In the lab, unstrained Cr2FeS4 (cubic spinel, Fd-3m) shows a highest zone-centre phonon of 380 cm⁻¹ (single crystal, FIR reflectivity). Calculations on Cr2FeS4 (C2/m) (-1.6% (001) biaxial strain) with SevenNet-0 (machine-learned potential) (remark: without LO-TO splitting) yield a top optical phonon of 430 cm-1. Calculations on ICl3 (P-1) with HSE06+D3 (remark: without LO-TO splitting) yield a top optical phonon of 356 cm-1. Calculations on ZrCaO3 (R-3) with r2SCAN+D3(BJ) (remark: without LO-TO splitting) yield a top optical phonon of 659 cm-1. When SnS2 (P-3m1) is measured, the highest zone-centre phonon is 339 cm⁻¹ (single crystal, room-temperature far-infrared reflectivity). Calculations on SnS2 (Pnnm) with vdW-DF2 (remark: without LO-TO splitting) yield a top optical phonon of 408 cm-1. With r²SCAN, we obtain for GaPOS3 (P1) (-2.4% strain applied along the [001] axis) (remark: without LO-TO splitting) a top optical phonon of 973 cm-1. Calculations on F (Fmmm) (at 2 GPa) with LDA (remark: without LO-TO splitting) yield a top optical phonon of 967 cm-1. Calculations on RuMoW (P4/nmm) with GGA-PBEsol (remark: without LO-TO splitting) yield a top optical phonon of 264 cm-1. Calculations on PdB (I4/mmm) with SevenNet-l3i5 (machine-learned potential) (remark: without LO-TO splitting) yield a top optical phonon of 941 cm-1. Calculations on In3AsS3 (Cm) (+1.5% strain applied along the [001] axis) with MACE-MPA-0+D3(BJ) (machine-learned potential) (remark: without LO-TO splitting) yield a top optical phonon of 330 cm-1. Calculations on CrP (I41md) with HSEsol (remark: without LO-TO splitting) yield a top optical phonon of 483 cm-1. With GGA-PBEsol, we obtain for CuSr2O3 (Immm) (biaxially strained by +2.4% in the (001) plane, cell otherwise fixed) (remark: without LO-TO splitting) a top optical phonon of 486 cm-1. With PET-OMat-S (machine-learned potential), we obtain for Ag4SrBa3Se6 (Cm) (-0.5% (100) biaxial strain) (remark: without LO-TO splitting) a top optical phonon of 165 cm-1. Calculations on NiZnSc4Mg4 (Cmmm) with r²SCAN (remark: without LO-TO splitting) yield a top optical phonon of 269 cm-1. Calculations on HfSn2GeO8 (Pmmm) with GGA-PBEsol (remark: without LO-TO splitting) yield a top optical phonon of 816 cm-1. Calculations on WYO4 (Cmmm) (biaxially strained by -3% in the (001) plane, cell otherwise fixed) with HSE06 (remark: without LO-TO splitting) yield a top optical phonon of 896 cm-1. With GGA-PBEsol, we obtain for TaAu2Cu (P4/mmm) (remark: without LO-TO splitting) a top optical phonon of 194 cm-1. With GGA-PBEsol, we obtain for Ag2Mg2Ba (I4/mmm) (remark: without LO-TO splitting) a top optical phonon of 233 cm-1. Calculations on ZnPd3Mg2 (P4/mmm) with HSE06 (remark: without LO-TO splitting) yield a top optical phonon of 293 cm-1. Calculations on Tl4SbPBi2 (I-4) (at the lattice parameters of In4SbPBi2) with r²SCAN (remark: without LO-TO splitting) yield a top optical phonon of 280 cm-1. With LDA, we obtain for B4PAsSb2 (Pmm2) (remark: without LO-TO splitting) a top optical phonon of 714 cm-1. With PET-OMAD-S (machine-learned potential), we obtain for Ti6Zn2AlIn3 (I4mm) (remark: without LO-TO splitting) a top optical phonon of 287 cm-1. With MACE-MPA-0 (machine-learned potential), we obtain for Zn2MoTa3C2 (P3m1) (remark: without LO-TO splitting) a top optical phonon of 520 cm-1. With GGA-PBEsol, we obtain for Au2LiSbS4 (I-4) (at the lattice parameters of LiAg2SbS4) (remark: without LO-TO splitting) a top optical phonon of 348 cm-1. Calculations on ZnHg2MgSe4 (R3m) with HISS (remark: without LO-TO splitting) yield a top optical phonon of 306 cm-1.